compound; symmetry; system; functional; remark; volume [Å³ per atom]; expt.
kesterite Cu₂ZnGeS₄; I4̄, no. 82; -; DFT-r2SCAN; -; 19; -
Y₃ScGeBiSe₂; Pm, no. 6; -; PET-OMat-S (machine-learned potential); -; 26; -
CoPt₃; P4/mmm, no. 123; -; DFT-PBEsol; -; 14; CoPt3 (Pm-3m): volume = 14.06 Å³/atom (diffraction)
Sb4S3; R-3m; -; rev-vdW-DF2; -; 26; -
C₆H₁₆Al₂Cl₄N₂; P1̄, no. 2; at 1.5 GPa; HSE06+D3(BJ); doubtful: the cell isn't fully relaxed; 10; -
Cs2Rh2NiS4; Cmme; -; DFT-PBEsol; -; 24; -
SrGd₂NiO₅; Immm, no. 71; -; PET-OMat-S (machine-learned potential); -; 14; -
C10H9NO2; P21; at 1 GPa; BEEF-vdW; -; 10; C10H9NO2 (P21) at ambient pressure: volume = 9.85 Å³/atom (294 K, diffraction)
PbMgSe2; Pmc21; -; DFT-HSE06; -; 32; -
BaMgIn₃; I4̄m2, no. 119; +0.75% uniaxial strain along [100]; DFT-PBEsol; -; 28; -
Ni₃Sb₂; Ibam, no. 72; +1% biaxial strain in the (001) plane; HISS; -; 15; -
Ti2Ni3Si4; P-3m1; -; MACE-MPA-0 (machine-learned potential); -; 14; -
SiI4; I-43m; -; HSE06+D3; doubtful: two programs disagree under rev-vdW-DF2; 55; SiI4 (Pa-3): volume = 42.98 Å³/atom (diffraction)
Ti2GaC; R3m; -; SevenNet-0 (machine-learned potential); -; 14; -
Cs₂NaNF₆; Fm3̄m, no. 225; at 3 GPa; CHGNet 0.3.0 (machine-learned potential); -; 15; -
YNaPb₂S₄; P2/m, no. 10; -; PET-MAD-S 1.6 (machine-learned potential); -; 24; -
Ga₂GeN; P6₃/mmc, no. 194; at 12 GPa; BEEF-vdW; -; 13; -
Cd3SnTe4; Pm-3m; -; DFT-r2SCAN; -; 29; -
hcp Ar; P63/mmc; at 1 GPa; rVV10; -; 30; -
Ti2MoWAg6Al6; Fmmm; -2.4% uniaxial strain along [010]; DFT-r2SCAN; -; 16; -
Na₂CdGeO₄; I4̄, no. 82; -; MACE-MPA-0 (machine-learned potential); -; 15; -
ScHfNi4Si2; Amm2; -; DFT-HSE06; -; 13; -
In₃BP₄; Amm2, no. 38; -; DFT-PBEsol; -; 22; -
Rh₈Cu; I4/mmm, no. 139; at 4 GPa; GFN1-xTB (tight binding); -; 14; -